First-principles data

inverse Heusler Ti2CoSi was studied in PET-OMat-S (machine-learned potential) (remark: without LO-TO splitting), where its highest phonon wavenumber at q = 0 (without LO–TO splitting) equals 327 1/cm. Within SevenNet-l3i5 (machine-learned potential), rhombohedral strontium hafnium oxide (SrHfO3) (R3m) (remark: without LO-TO splitting) is found to have a highest phonon wavenumber at q = 0 (without LO–TO splitting) of 559 1/cm. Within DFT-PBEsol, delafossite ScCuO2 (R-3m) (+1.5% shear strain between [11-20] and [1-100]) (remark: without LO-TO splitting) is found to have a highest phonon wavenumber at q = 0 (without LO–TO splitting) of 693 1/cm. Within DFT-PBEsol, orthorhombic As1 B4 Sb3 (Amm2) (remark: without LO-TO splitting) is found to have a highest phonon wavenumber at q = 0 (without LO–TO splitting) of 664 1/cm. Within DFT-PBEsol, trigonal ordered Si0.5Ge0.5 (P3m1) (remark: without LO-TO splitting) is found to have a highest phonon wavenumber at q = 0 (without LO–TO splitting) of 478 1/cm. Experiment gives Si0.5Ge0.5 (diamond-type random alloy, Fd-3m) a highest zone-centre phonon of 490 cm⁻¹ (film, 300 K, Raman scattering). rhombohedral GeTe (+2.25% biaxial strain in the (0001) plane) was studied in DFT (LDA) (remark: without LO-TO splitting), where its highest phonon wavenumber at q = 0 (without LO–TO splitting) equals 107 1/cm. Experimentally, unstrained GeTe (R3m) has a highest zone-centre phonon of 123 cm⁻¹ (Raman). rhombohedral Bi1 Ga2 Sb1 (R3m) (on the lattice of Al2SbBi) was studied in DFT-PBEsol (remark: without LO-TO splitting), where its highest phonon wavenumber at q = 0 (without LO–TO splitting) equals 200 1/cm. cubic ordered Sc0.75Al0.25N (P-43m) (+1.5% uniaxial strain along [110], other dimensions held) was studied in SevenNet-0+D3(BJ) (machine-learned potential) (remark: without LO-TO splitting), where its highest phonon wavenumber at q = 0 (without LO–TO splitting) equals 675 1/cm. monoclinic ordered Ba0.5Sr0.5TiO3 (Cm) was studied in rigid-ion Morse (force field) (remark: doubtful; without LO-TO splitting), where its highest phonon wavenumber at q = 0 (without LO–TO splitting) equals 697 1/cm. rhombohedral Al1 In4 N1 P4 (R3m) was studied in PET-OMat-S (machine-learned potential) (remark: without LO-TO splitting), where its highest phonon wavenumber at q = 0 (without LO–TO splitting) equals 504 1/cm. Within revPBE, orthorhombic H1 O1 Rb1 (Cmcm) (+2% biaxial strain in the (001) plane) (remark: doubtful: it relaxed to a cell whose proportions differ from the given one's by over 8%; without LO-TO splitting) is found to have a highest phonon wavenumber at q = 0 (without LO–TO splitting) of 3602 1/cm. Within PET-MAD-S 1.6 (machine-learned potential), CsCl-type YZn (-1% biaxial strain in the (111) plane) (remark: without LO-TO splitting) is found to have a highest phonon wavenumber at q = 0 (without LO–TO splitting) of 150 1/cm. Within DFT-PBE, orthorhombic intermetallic In3Sn (Cmmm) (remark: without LO-TO splitting) is found to have a highest phonon wavenumber at q = 0 (without LO–TO splitting) of 106 1/cm. Within DFT-PBE, orthorhombic hafnium vanadium silicide (HfVSi2) (Pmmm) (remark: without LO-TO splitting) is found to have a highest phonon wavenumber at q = 0 (without LO–TO splitting) of 382 1/cm. orthorhombic As1 B1 C2 (Pmm2) (-1% biaxial strain in the (100) plane) was studied in PET-MAD-S 1.6 (machine-learned potential) (remark: without LO-TO splitting), where its highest phonon wavenumber at q = 0 (without LO–TO splitting) equals 996 1/cm. Within DFT (r2SCAN), cubic yttrium boride (YB6) (Pm-3m) (remark: without LO-TO splitting) is found to have a highest phonon wavenumber at q = 0 (without LO–TO splitting) of 1354 1/cm. Within GFN1-xTB (tight binding), monoclinic ordered Sn0.25Ge0.125Si0.625 (Cm) (remark: without LO-TO splitting) is found to have a highest phonon wavenumber at q = 0 (without LO–TO splitting) of 456 1/cm. Within DFT-PBE, rhombohedral As1 Sb7 (R3m) (remark: without LO-TO splitting) is found to have a highest phonon wavenumber at q = 0 (without LO–TO splitting) of 171 1/cm. orthorhombic intermetallic TiTa2MoAl8 (Imm2) was studied in PET-OMAD-S (machine-learned potential) (remark: without LO-TO splitting), where its highest phonon wavenumber at q = 0 (without LO–TO splitting) equals 366 1/cm. LaTiAl2O6 (R32) was studied in PET-OMat-S (machine-learned potential) (remark: without LO-TO splitting), where its highest phonon wavenumber at q = 0 (without LO–TO splitting) equals 741 1/cm. trigonal niobium sulfide (NbS2) (P-3m1) (+3% biaxial strain in the (0001) plane, other dimensions held) was studied in GFN1-xTB (tight binding) (remark: without LO-TO splitting), where its highest phonon wavenumber at q = 0 (without LO–TO splitting) equals 327 1/cm. Experiment gives unstrained NbS2 (3-layer polytype, R3m) a highest zone-centre phonon of 450 cm⁻¹ (Raman spectroscopy). trigonal Cd1 Pb1 Se1 Te1 (P3m1) was studied in PET-OMat-S (machine-learned potential) (remark: without LO-TO splitting), where its highest phonon wavenumber at q = 0 (without LO–TO splitting) equals 153 1/cm. cubic mercury cadmium antimonide (HgCdSb) (F-43m) was studied in DFT (LDA) (remark: without LO-TO splitting), where its highest phonon wavenumber at q = 0 (without LO–TO splitting) equals 101 1/cm. Within MACE-MPA-0 (machine-learned potential), tetragonal potassium lanthanum zirconium oxide (KLaZrO4) (P4/nmm) (on the lattice of KLaTiO4) (remark: without LO-TO splitting) is found to have a highest phonon wavenumber at q = 0 (without LO–TO splitting) of 833 1/cm. Within MACE-MPA-0 (machine-learned potential), tetragonal intermetallic Ti2CoCu (P4/mmm) (remark: without LO-TO splitting) is found to have a highest phonon wavenumber at q = 0 (without LO–TO splitting) of 254 1/cm. Within DFT-PBE, cubic hafnium scandium nitride (HfSc3N4) (Pm-3m) (+3% uniaxial strain along [001], other dimensions held) (remark: without LO-TO splitting) is found to have a highest phonon wavenumber at q = 0 (without LO–TO splitting) of 517 1/cm. Within DFT-PBEsol, KAl4O6I (P6/mmm) (remark: without LO-TO splitting) is found to have a highest phonon wavenumber at q = 0 (without LO–TO splitting) of 1070 1/cm. Within DFT-PBEsol, cubic intermetallic KGaHg2 (F-43m) (on the lattice of KIn2Ga) (remark: without LO-TO splitting) is found to have a highest phonon wavenumber at q = 0 (without LO–TO splitting) of 156 1/cm. Mo3Sn (P63/mmc) was studied in SevenNet-0 (machine-learned potential) (remark: without LO-TO splitting), where its highest phonon wavenumber at q = 0 (without LO–TO splitting) equals 202 1/cm. tetragonal Br1 H5 K2 Os1 (I4mm) was studied in SevenNet-l3i5 (machine-learned potential) (remark: not the ground state; doubtful: it relaxed to a cell whose proportions differ from the given one's by over 8%; without LO-TO splitting), where its highest phonon wavenumber at q = 0 (without LO–TO splitting) equals 2032 1/cm. monoclinic gallium antimonide (GaSb11) (Cm) was studied in PET-MAD-S 1.6 (machine-learned potential) (remark: without LO-TO splitting), where its highest phonon wavenumber at q = 0 (without LO–TO splitting) equals 159 1/cm. cubic InN was studied in PBE+D3(BJ) (remark: without LO-TO splitting), where its highest phonon wavenumber at q = 0 (without LO–TO splitting) equals 450 1/cm. When InN (F-43m) is measured, the highest zone-centre phonon is 457 cm⁻¹ (film, Raman scattering).